First-principles data

Q: What does HSE06 give for SbAlO3 (space group Pm-3m)?
A: The calculated minimum direct band gap is 1.959 eV.

Task: estimate the M05 result for CaGa2O4 (space group P21/m) (on the lattice of CaAl2O4).
Answer: calculated minimum direct band gap 6.801 eV

Task: estimate the TPSSh result for orthorhombic SrHfO3 (space group Cmcm) (+1% equibiaxial strain in (001)).
Answer: calculated minimum direct band gap 5.045 eV
Experiment gives SrHfO3 (Pnma) a band gap of 6.1 eV (film, spectroscopic ellipsometry).

Q: What does HISS+SOC give for hexagonal CdPbSSe (space group P-6m2)?
A: The calculated minimum direct band gap is 1.110 eV.

Q: What does HSEsol give for tetragonal RbScO2 (space group I-42d)?
A: The calculated minimum direct band gap is 5.015 eV.

Task: estimate the revM11 result for rhombohedral AlBNAs (space group R3m) (-1% equibiaxial strain in (11-20)).
Answer: calculated minimum direct band gap 6.428 eV

Task: estimate the HISS+SOC result for rhombohedral Mg2Cd2ZnTe5 (space group R3m).
Answer: calculated minimum direct band gap 1.963 eV

Task: estimate the B3PW91 result for rhombohedral AgNaSn2Cl6 (space group R3).
Answer: calculated minimum direct band gap 4.833 eV